First-principles data

- HgAlGaSe2 in C2/m: LDA volume 25.7 Å³/atom
- CaCu2Sn2 in C2/m, -1.5% uniaxial strain along [001]: OFR2 volume 20.6 Å³/atom
- VWS3Se in P3m1: LDA volume 17.3 Å³/atom
- AuInAg2 in P4/mmm: GGA-PBEsol volume 18.1 Å³/atom
- Cs2KBr3 in P-3m1: MS0 volume 44.8 Å³/atom
- TaW3Mo4 in Pmmm, +0.75% biaxial strain in the (100) plane: GGA-PBEsol volume 15.9 Å³/atom
- HfMoInN in P-3m1: HSE06 volume 15.8 Å³/atom
- Ti2AlC in R-3m: r²SCAN volume 13.9 Å³/atom
- SrHg3Ga in I4mm, -1.5% uniaxial strain along [100]: HSEsol volume 24.3 Å³/atom
- AgInSnO4 in I-4: r2SCAN+D3(BJ) (remark: doubtful: it relaxed to a cell whose proportions differ from the given one's by over 8%) volume 17.5 Å³/atom
- Y3Ru2Ga in P4/mmm: GAM volume 21.2 Å³/atom
- RbAuH2I4 in I222: HISS volume 34.8 Å³/atom
- InB4NAs4 in R3m, -2.4% biaxial strain in the (10-10) plane: r²SCAN volume 13.6 Å³/atom
- Sr2Sc2O5 in P4/mmm: MACE-MPA-0+D3(BJ) (machine-learned potential) volume 14.5 Å³/atom
- 4H-SnSe2: rVV10 volume 27.0 Å³/atom; vs expt.: SnSe2 (P-3m1): volume 25.74 Å³/atom (diffraction)
- Ba2YLuO5 in P1: r2SCAN+D3(BJ)-ATM volume 18.0 Å³/atom
- Ca2RhAuN in P4/mmm: r²SCAN volume 18.9 Å³/atom
- LiAgGa2Te4 in I-4: Hartree-Fock volume 33.4 Å³/atom
- Ca2O2BrCl in C2/m: BEEF-vdW volume 22.4 Å³/atom
- Li3H3N2 in Pm: r2SCAN+D4 volume 8.0 Å³/atom
- TaNi2 in Fd-3m: OFR2 volume 12.5 Å³/atom; vs expt.: TaNi2 (I4/mmm): volume 13.23 Å³/atom (diffraction)
- In7N3As3Sb in Imm2, -1.6% uniaxial strain along [001]: GGA-PBEsol volume 22.6 Å³/atom
- Li2TlAlSe4 in I-4, -1% biaxial strain in the (001) plane: MS2 volume 24.8 Å³/atom
- RbCdInF6 in P312: SevenNet-l3i5 (machine-learned potential) volume 20.1 Å³/atom